K2BiPaO6 in Fm-3m by DFT-r2SCAN => volume per atom 15.5 Å³ per atom
K3NaBr4 in Cmmm by r2SCAN+rVV10 => volume per atom 32.6 Å³ per atom
K3Pu2VS6 in C2/m by DFT-r2SCAN => volume per atom 25.0 Å³ per atom
NiPt6Cu in P4/mmm by DFT-r2SCAN => volume per atom 14.4 Å³ per atom
C10H10O2 in P-1 by r2SCAN+rVV10 => volume per atom 9.0 Å³ per atom; vs experimental value: volume = 9.64 Å³/atom (100 K, diffraction)
C20H14N4O4 in P-1 by r2SCAN+rVV10 => volume per atom 9.8 Å³ per atom; vs experimental value: volume = 10.40 Å³/atom (90 K, diffraction)
Rb2CmTe3O12 in C2/m by DFT-r2SCAN => volume per atom 16.0 Å³ per atom
TiNb2Rh9 in P4/mmm by DFT-r2SCAN => volume per atom 14.3 Å³ per atom
La2Au3Si in Pmm2 by DFT-r2SCAN => volume per atom 23.9 Å³ per atom
Pd6PtAu in C2/m by DFT-r2SCAN => volume per atom 15.3 Å³ per atom
C12H10Cu3N36O2 in P-1 by r2SCAN+rVV10 => volume per atom 9.8 Å³ per atom
UWC2 in Pnma by DFT-r2SCAN => volume per atom 12.7 Å³ per atom
CaMnF5 in P21/c by r2SCAN+U => volume per atom 14.2 Å³ per atom; vs experimental value: CaMnF5 (P2/c): volume = 14.28 Å³/atom (293 K, diffraction)
NiZr2S4 in Cm by DFT-r2SCAN => volume per atom 19.4 Å³ per atom
PrNpO4 in R-3m by DFT-r2SCAN => volume per atom 13.7 Å³ per atom
HgTiCl3 in P-1 by r2SCAN+U+rVV10 => volume per atom 28.8 Å³ per atom
CsRbMgF4 in I4mm by DFT-r2SCAN => volume per atom 17.4 Å³ per atom
Cs2Sc2PaTe6 in C2/m by r2SCAN+rVV10 => volume per atom 39.5 Å³ per atom
KSc5S8 in C2/m by DFT-r2SCAN => volume per atom 22.6 Å³ per atom
Ag7Au3Al in P3m1 by DFT-r2SCAN => volume per atom 18.1 Å³ per atom
C16H24MnN6O10S4 in P-1 by r2SCAN+rVV10 => volume per atom 9.8 Å³ per atom
MgFeGe2O6 in P21/c by r2SCAN+U => volume per atom 11.6 Å³ per atom
MgInGa3 in P21/c by DFT-r2SCAN => volume per atom 20.7 Å³ per atom
PbUF6 in Fm-3m by r2SCAN+U => volume per atom 25.0 Å³ per atom